First-principles data

G0W0+BSE run on monoclinic tetrafluorosilane (C2/c, #15), keeping the GeF4 lattice finished: electron–hole binding energy of the lowest direct excitonic state = 3.175 eV, lowest bright exciton energy = 11.02 eV, refractive index at 589 nm including excitonic effects = 1.309
PBEsol+DMFT run on rhombohedral Mn2Fe3Pt3 (R-3m, #166) (remark: not the ground state) finished: largest screened d-shell local moment in the paramagnetic phase = 3.413 μB, largest instantaneous d-shell magnetic moment = 3.611 μB
GAM run on orthorhombic Hf2ZnAl (Pmmm, #47) finished: calculated band-gap energy = 0.00 eV
DFT (r2SCAN) run on Ga3Al4As6Sb (Imm2) finished: m_h* (harmonic average over directions) = 0.233 m_e
RS-DDH run on monoclinic C2N2O6S2 (C2/c, #15), at p = 3 GPa finished: calculated minimum direct energy gap = 6.877 eV
hybrid DFT (HSE06) run on AgAuGa2Se4 (I-4), +2.25% uniaxial strain along [100], other dimensions held finished: calculated band-gap energy = 0.75 eV
hybrid DFT (HSE06) run on orthorhombic Ni2InSn (Ama2, #40), at p = 4 GPa finished: density of states N(E) averaged over approximately E_F ± 0.2 eV = 0.308 states/eV per atom
DFT (r2SCAN) run on tetragonal W3Pt2Ni (P4/mmm, #123) finished: cell volume per atom = 14.5 Å³ per atom
vdW-DF-cx run on Zn9Se8 (Fm-3m) finished: density of states N(E) averaged over approximately E_F ± 0.4 eV = 0.173 states/eV per atom
hybrid DFT (HSE06) run on trigonal NbCr3CN3 (P3m1, #156) finished: calculated band-gap energy = 0.00 eV
HSE06+BSE run on orthorhombic SeOH2 (Pca2_1, #29) finished: electron–hole binding energy of the lowest direct excitonic state = 0.790 eV, lowest bright exciton energy = 2.813 eV, refractive index at 589 nm including excitonic effects = 2.199
DFT (LDA) run on tetragonal Sc5Co4Sn (P4/mmm, #123) finished: lowest zone-centre optic mode frequency (negative when imaginary) = 50.85 cm⁻¹
DFT (r2SCAN) run on monoclinic H2V2O5 (C2/m, #12) finished: cell volume per atom = 9.2 Å³ per atom
DFT (r2SCAN) run on trigonal Hf3C2N (P-3m1, #164) finished: E_f = -1.46 eV/atom
DFT-PBEsol run on rhombohedral BaSrScSbO6 (R3, #146), keeping the BaSrScBiO6 lattice finished: CBM effective mass = 0.61 m_e
DFT (r2SCAN) run on orthorhombic NbWAl2Rh2 (Imm2, #44) finished: D_calc = 10.06 g/cm3, average nearest-neighbor distance = 2.600 angstrom, unit-cell parameter a = 5.023 angstrom, unit-cell edge length b = 5.155 angstrom, c = 6.843 angstrom, mean distance between the aluminum site and the 6 closest atoms = 2.492 angstrom
HSEsol run on rhombohedral thallium hexafluoroantimonate (R-3, #148), keeping the TlUF6 lattice finished: calculated band-gap energy = 5.55 eV
PET-MAD-S 1.6+D3(BJ) (machine-learned potential) run on α-nitrogen (Pa-3, #205), starting from the P213 structure finished: cell volume per atom = 21.6 Å³ per atom
DFT (r2SCAN) run on wolframite-type iron(II) tungstate, (001) biaxial strain, ε = +2.25% finished: calculated band-gap energy = 0.00 eV
DFT (r2SCAN) run on tetragonal K4WO5 (I4, #79), (110) biaxial strain, ε = +1% finished: calculated band-gap energy = 3.88 eV
revTPSS run on hexagonal TiCu2Al (P6_3/mmc, #194) finished: density of states N(E) averaged over approximately E_F ± 0.2 eV = 0.427 states/eV per atom
DFT (r2SCAN) run on B1 gallium(III) nitride, (110) biaxial strain, ε = +0.75% finished: cell volume per atom = 9.5 Å³ per atom; vs measured: unstrained GaN (P63mc): volume 11.52 Å³/atom (diffraction)
hybrid DFT (HSE06) run on orthorhombic TiAlMo5 (Fmm2, #42), at p = 6 GPa finished: cell volume per atom = 15.0 Å³ per atom
DFT-PBEsol run on orthorhombic BaCu2Se2 finished: cell volume per atom = 20.8 Å³ per atom; vs measured: volume 21.75 Å³/atom (diffraction)
MS-B86bl run on HfRuGe (P-6m2) finished: cell volume per atom = 16.4 Å³ per atom
DFT (r2SCAN) run on tetragonal Rb2Cd2SbBi (P4mm, #99), keeping the Rb2Cd2AsBi lattice finished: average nearest-neighbor distance = 3.184 angstrom, mean distance between the antimony site and the 4 closest atoms = 2.958 angstrom
DFT (r2SCAN) run on monoclinic ReMoPAs3 (Cm, #8) finished: density of states N(E) averaged over approximately E_F ± 0.2 eV = 0.432 states/eV per atom
PBEsol+DMFT run on tetragonal CrPt4NiP (P4/mmm, #123) finished: calculated band-gap energy = 0.00 eV
DFT (r2SCAN) run on monoclinic Ba2AgB2S6 (C2/m, #12) finished: cell volume per atom = 23.3 Å³ per atom
DFT-PBEsol run on orthorhombic FePd3B4 (Pmm2, #25), 120° spiral magnetic order (remark: doubtful) finished: energy referenced to the calculation started from parallel spins = -2.634 meV per Fe atom
hybrid DFT (HSE06) run on rhombohedral MgPbMn2Te4 (R3m, #160) (remark: not the ground state) finished: largest local magnetic moment (spin contribution) = 4.697 μB
SG4 run on tetragonal Y3Ru2Au (P4/mmm, #123) finished: E_f = -0.46 eV/atom